ideal beta-cristobalite germanium oxide / WC / mean electron effective mass: 0.33 m_e
rock salt strontium monotelluride, -1% uniaxial strain along [111] / PBE / lattice constant a: 6.715 Å / density: 4.722 g/cm³ / mean distance to the nearest neighbour: 3.357 Å / shortest distance from Sr to its first shell of neighbours: 3.357 Å / longest distance from Sr to its first shell of neighbours: 3.357 Å / mean transverse strain: 0.307 %; vs measured: unstrained SrTe (rock-salt (B1), Fm-3m): a = 6.659 Å; unstrained SrTe (rock-salt, Fm-3m): density 4.83 g/cm³
CdTeMoO₆, two-dimensional crystal, +1.5% biaxial strain in its plane / HSE06@PBE / calculated band gap: 4.70 eV
La2Ag3Cu3Al4 (Amm2), +1.6% uniaxial strain along [010] / LDA / density of states within about 0.4 eV of the Fermi level: 0.458 states/eV per atom
D022 tantalum trialuminide (No. 139), +1% uniaxial strain along [110] / PET-OMat-S (machine-learned potential) (remark: without LO-TO splitting) / highest zone-center phonon frequency: 352 cm-1
rock salt indium(II) selenide (No. 225) / MACE-MPA-0 (machine-learned potential) / volume: 26.5 Å³/atom
Ti₂HfN₃ (No. 164) / r2SCAN+rVV10 / density of states within about 0.2 eV of the Fermi level: 0.342 states/eV per atom
iron platinum (No. 221) / PBE (remark: not the ground state) / volume: 14.3 Å³/atom; vs measured: FePt (P4/mmm): volume 13.70 Å³/atom (diffraction)
Y₃Si₆N₁₁ (No. 100), +1% uniaxial strain along [001] / PBE / volume: 12.2 Å³/atom
GaScAs₂O₈ (No. 81) / revPBE / mean electron effective mass: 0.92 m_e
3R-MoSSe (R3m) / HSE06@PBE / calculated smallest direct gap: 2.198 eV
WHfSi₂ (No. 47), at 3 GPa / PBE / volume: 15.6 Å³/atom